{"formula": "Nb10Sc2Ba4O17F2", "sg": "I4/mmm", "xc": "r²SCAN", "bulk modulus B [GPa]": 159}
{"formula": "VSb2", "sg": "I4/mcm", "xc": "PBEsol", "bulk modulus B [GPa]": 115}
{"formula": "MgH2", "sg": "Fm-3m", "xc": "r²SCAN", "bulk modulus B [GPa]": 62, "observed": "MgH2 (PbO2 type): bulk modulus 44 GPa"}
{"formula": "TiCu2O3", "sg": "C2/m", "xc": "r²SCAN", "bulk modulus B [GPa]": 102}
{"formula": "NaCrP", "sg": "P4/nmm", "xc": "r2SCAN+rVV10", "bulk modulus B [GPa]": 50}
{"formula": "NbCoSi", "sg": "F-43m", "xc": "r²SCAN", "bulk modulus B [GPa]": 207}
{"formula": "Ba20OTe19", "sg": "Cc", "xc": "r2SCAN+rVV10", "bulk modulus B [GPa]": 30}
{"formula": "PtV2C", "sg": "P6_3/mmc", "xc": "r²SCAN", "bulk modulus B [GPa]": 259}
{"formula": "AsTe3", "sg": "R-3m", "xc": "r2SCAN+rVV10", "bulk modulus B [GPa]": 62}
{"formula": "AgMgPS4", "sg": "Pc", "xc": "r2SCAN+rVV10", "bulk modulus B [GPa]": 38}
{"formula": "Hg2AgTlS4", "sg": "Pmn2_1", "xc": "r2SCAN+rVV10", "bulk modulus B [GPa]": 59}
{"formula": "Ni2Fe3Si3", "sg": "P6_3/mcm", "xc": "r²SCAN", "bulk modulus B [GPa]": 194}
{"formula": "ScAlO3 (scandium aluminate)", "sg": "P6_3/mmc", "xc": "r²SCAN", "bulk modulus B [GPa]": 213, "observed": "ScAlO3 (Pnma): bulk modulus 218 GPa (isothermal equation of state from diffraction to 5.2 GPa)"}
{"formula": "NbTi2KN4", "sg": "P2_1/m", "xc": "r²SCAN", "bulk modulus B [GPa]": 184}
{"formula": "Pr7O8Te2", "sg": "I4mm", "xc": "r2SCAN+D4", "bulk modulus B [GPa]": 48}
{"formula": "AgYO2", "sg": "R-3m", "xc": "r²SCAN", "bulk modulus B [GPa]": 116}
{"formula": "Mg2Tb3Na2B4", "sg": "P-3m1", "xc": "r2SCAN+rVV10", "bulk modulus B [GPa]": 47}
{"formula": "Zr4Bi4BaRb5CsO18", "sg": "P2/m", "xc": "r²SCAN", "bulk modulus B [GPa]": 41}
{"formula": "Ni9ZnO10", "sg": "P-1", "xc": "r2SCAN+U", "bulk modulus B [GPa]": 211}
{"formula": "Ba4Fe3Ti(SO4)8", "sg": "P-1", "xc": "r2SCAN+U", "bulk modulus B [GPa]": 39}
{"formula": "InZn4Na3F12", "sg": "R3", "xc": "r2SCAN+rVV10", "bulk modulus B [GPa]": 86}
{"formula": "BaSrZnTeO6", "sg": "F-43m", "xc": "r2SCAN+rVV10", "bulk modulus B [GPa]": 143}
{"formula": "ordered Sn0.75Ge0.25S2", "sg": "R-3m", "xc": "r2SCAN+rVV10", "bulk modulus B [GPa]": 36}
{"formula": "Ti8C3N4", "sg": "R-3m", "xc": "PBEsol", "bulk modulus B [GPa]": 258}